Simulation summary

Within GLLB-SC, a sheet of gamma-GaSe (R3m) (2 layers) is found to have a hole mass (harmonic mean over directions) of 2.935 m_e.

Within PBEsol, orthorhombic AlGa$_2$BN$_4$ (Amm2) is found to have a hole mass (harmonic mean over directions) of 0.471 m_e and a highest zone-centre vibration of the computed cell of 826.6 cm⁻¹.

Within r2SCAN, monoclinic Na$_2$Ag$_3$Cl$_5$ (C2/m) (remark: doubtful) is found to have a hole mass (harmonic mean over directions) of 1.217 m_e.

Ca2TiSnO6 (I4/m) was studied in PBEsol+U (remark: doubtful), where its hole mass (harmonic mean over directions) equals 2.132 m_e.

Within r2SCAN, a 2D form of V$_2$MoO$_8$ is found to have a hole mass (harmonic mean over directions) of 5.698 m_e.

rhombohedral CdInAlO$_4$ (R3m) was studied in PBEsol, where its hole mass (harmonic mean over directions) equals 2.469 m_e, its shear modulus (Hill average) equals 39.22 GPa, its Young's modulus (Hill average) equals 108.9 GPa, its elastic constant C11 equals 218.4 GPa and its elastic constant C12 equals 120.5 GPa.

A 2D form of monoclinic Bi$_2$Sb$_2$SeS$_3$Te$_2$ (Pm) (2-layer slab) was studied in PBE+D3(BJ), where its hole mass (harmonic mean over directions) equals 0.516 m_e.

In2AlGaO6 (Cm) was studied in PBE+D3(BJ) (remark: doubtful), where its hole mass (harmonic mean over directions) equals 3.445 m_e.

Within rSCAN, tetragonal LuBiV$_2$O$_8$ (I$\bar{4}$) is found to have a hole mass (harmonic mean over directions) of 1.498 m_e.

Within GLLB-SC, Hf2ZrS6 (C2/m) is found to have a hole mass (harmonic mean over directions) of 0.728 m_e.

Cu2SO4 (Fddd) was studied in vdW-DF2 (remark: doubtful), where its hole mass (harmonic mean over directions) equals 3.613 m_e.

A 2D form of monoclinic ordered W$_{0.25}$Mo$_{0.75}$O$_3$ (Cm) (1 monolayer) was studied in rev-vdW-DF2, where its hole mass (harmonic mean over directions) equals 1.190 m_e.

Within r2SCAN+rVV10, NaAgP4Bi2Se12 (P1) (remark: doubtful) is found to have a hole mass (harmonic mean over directions) of 3.275 m_e.

A 2D form of 1T-HfS$_2$ (1 monolayer) was studied in rVV10, where its hole mass (harmonic mean over directions) equals 0.262 m_e.

Within PBE, monoclinic TiSiCO$_6$ (P2) (remark: doubtful) is found to have a hole mass (harmonic mean over directions) of 2.060 m_e.

cubic SrCaSn$_2$O$_6$ (Fm$\bar{3}$m) was studied in PBE+D3 (remark: doubtful), where its hole mass (harmonic mean over directions) equals 1.063 m_e.

Within GLLB-SC, monoclinic Ge$_2$Sn$_3$SiN$_8$ (Pm) (remark: doubtful) is found to have a hole mass (harmonic mean over directions) of 4.704 m_e.

tetragonal SrCaHfZrO$_6$ (I$\bar{4}$) was studied in PBE, where its hole mass (harmonic mean over directions) equals 1.070 m_e.

monoclinic ordered MoS$_{0.75}$Se$_{1.25}$ (Pm) was studied in LDA, where its hole mass (harmonic mean over directions) equals 0.931 m_e.

Within PBEsol+D3(BJ), tetragonal CsK$_3$I$_2$Br$_2$ (I4/mmm) (remark: doubtful) is found to have a hole mass (harmonic mean over directions) of 0.825 m_e.

Within LDA, monoclinic SnZrF$_6$ (P2/c) is found to have a hole mass (harmonic mean over directions) of 1.270 m_e.

Within r2SCAN+D3(BJ), Hf2SnS6 (C2/m) is found to have a hole mass (harmonic mean over directions) of 0.933 m_e.

Within PBEsol+D3(BJ), CdTe is found to have a hole mass (harmonic mean over directions) of 0.156 m_e, a shear modulus (Hill average) of 12.40 GPa, a Young's modulus (Hill average) of 34.13 GPa, an elastic constant C11 of 55.50 GPa, an elastic constant C12 of 41.07 GPa and an elastic constant C44 of 17.82 GPa. In experiments on it, the hole mass is 0.72 mₑ (of the heavy hole), the shear modulus is 14.2 GPa, the Young's modulus is 36.52 GPa (cubic), the C11 is 53.51 GPa (zincblende, 298 K), the C12 is 36.81 GPa (zincblende, 298 K) and the C44 is 19.5 GPa.

triclinic Sn$_3$Se$_4$S$_2$ (P$\bar{1}$) was studied in GLLB-SC, where its hole mass (harmonic mean over directions) equals 0.993 m_e.